Simulation summary

With GGA-PBEsol, we obtain for ferroelectric lithium metaniobate(11-20) surface (space group R3c, #161) (5.1 Å film) an ionization potential (IP) of 6.36 eV.
Calculations on CoMnGe2 (space group P6/mmm, #191) with WC yield an average DOS within approximately ±0.4 eV of the Fermi level of 0.672 states/eV per atom, a spin polarization ratio near the Fermi energy of 13.37 % and a maximum site-projected spin moment of 1.699 μB.
Calculations on the (110) surface plane of niobium monophosphide (NbP) (space group I4_1md, #109) (5.9 Å film) with WC (remark: doubtful: it includes the strain energy of another functional's geometry) yield a specific surface energy of 2.44 J/m^2.
With GGA-PBEsol, we obtain for orthorhombic tridymite (silicon(IV) oxide) (space group C222_1, #20) a lattice constant a of 4.990 Å, a b of 8.841 Å and a lattice constant c of 8.320 Å. When it is measured, a = 5.034, b = 8.755, c = 8.212 Å (diffraction, on the paper's own axes).